Simulation summary

[HSE06] MgY3O (space group Pm-3m): density of electronic states g(E) within roughly 0.4 eV on either side of the Fermi level = 0.450 states/eV per atom, shear modulus (VRH average) = 53.31 GPa, E_VRH = 128.8 GPa, highest Γ-point phonon frequency of the simulation cell = 349.9 cm^-1, Hill-averaged Poisson ratio = 0.209, v_L (polycrystal) = 5.658 km s⁻¹
[PBEsol] ordered Hg0.5Zn0.5Se (space group Pmn2_1): lowest zone-centre optic mode frequency (negative when imaginary) = 22.16 cm^-1, direction-averaged lattice contribution to the thermal conductivity at 300 K = 1.664 W/m·K, isotopically pure lattice thermal conductivity κ_pure at 300 K, averaged over x, y and z = 1.676 W/m·K
[PBEsol] HfZrW2V4Ge4 (space group I4mm): E_f = -0.4 eV/atom
[PBEsol] InAl4As4Sb (space group R3m): lowest zone-centre optic mode frequency (negative when imaginary) = 37.46 cm^-1, direction-averaged lattice contribution to the thermal conductivity at 300 K = 20.25 W/m·K, κ_L perpendicular to c at 300 K = 24.66 W/m·K, isotopically pure lattice thermal conductivity κ_pure at 300 K, averaged over x, y and z = 20.37 W/m·K
[rVV10] Eu2CuZn (space group R3m): lowest zone-centre optic mode frequency (negative when imaginary) = 57.30 cm^-1
[AM05] disilver trioxide (space group Fdd2), ε_[001] = +3%, uniaxial: computed minimum direct band gap = 0.701 eV
[LDA] ZnWO4 (space group P2/c), -1.2% uniaxial strain along [001]: ΔE vs. the undeformed cell = 1.072 meV/atom, uniaxial stress (tension positive) = -2.645 GPa
[SCAN+rVV10] CdZnSi2Sb2P2 (space group C2): E_f = 0.0 eV/atom
[r2SCAN+rVV10] VPt3 (space group Pm-3m) (remark: doubtful): magnetic moment per atom = 0.3 μB/atom; vs lab value: saturation moment per atom = 0.025 μB (4.2 K, high-field magnetization to 150 kOe)
[HSE06] CaPtAl2 (space group R3m): computed bandgap energy = 0.0 eV
[r2SCAN-L] YCu2Sn (space group Fm-3m): density of electronic states g(E) within roughly 0.2 eV on either side of the Fermi level = 0.283 states/eV per atom, mean Fermi speed = 8.938 10⁵ m/s
[PBEsol] germylrubidium (space group P2_1/m): E_f = -0.1 eV/atom
[r2SCAN] InB4P3As2 (space group I-4m2): E_f = -0.2 eV/atom
[r2SCAN] TaTi2W3 (space group P4/mmm): density = 14.15 g/cm3, average distance from each atom to its closest neighbor = 2.756 angstrom, unit-cell parameter a = 3.192 angstrom, cell parameter along the c axis = 9.539 angstrom, average of the 8 shortest interatomic distances from the Ti site = 2.754 angstrom
[LDA] WAl3 (space group P4/mmm): average volume per atom = 15 Å³ per atom
[HSE06] silver aluminum diselenide (space group R-3m), constrained to the AgAlS2 lattice: computed bandgap energy = 1.5 eV; vs lab value: unstrained AgAlSe2 (I-42d): band gap = 2.55 eV
[r2SCAN] LaAuCuGa (space group R3m): E_f = -0.5 eV/atom
[HSE06] Na3InI2Cl4 (space group P-1), (001) biaxial strain, ε = +1%: average volume per atom = 30 Å³ per atom
[PBEsol] Ag2HgGeTe4 (space group I-4) (remark: without LO-TO splitting): highest phonon wavenumber at q = 0 (without LO–TO splitting) = 206 cm^-1
[SevenNet-l3i5 (machine-learned potential)] KNaTl2I4 (space group P2/m), ε_[100] = -1.5%, uniaxial: ΔE vs. the undeformed cell = 0.240 meV/atom, uniaxial stress (tension positive) = -0.118 GPa
[HSEsol] RhPt2Zn (space group Cmmm), (001) biaxial strain, ε_∥ = -4.5%, ε_⊥ = 0 (remark: without LO-TO splitting): highest phonon wavenumber at q = 0 (without LO–TO splitting) = 303 cm^-1
[revPBE0] ScBiS3 (space group R3c): computed minimum direct band gap = 3.198 eV
[r2SCAN+rVV10] Ga3B4P7 (space group I-4m2), under 3 GPa: computed bandgap energy = 0.5 eV
[HISS] SnC2N2Se2 (space group P-1), constrained to the SnC2N2S2 lattice: computed minimum direct band gap = 3.103 eV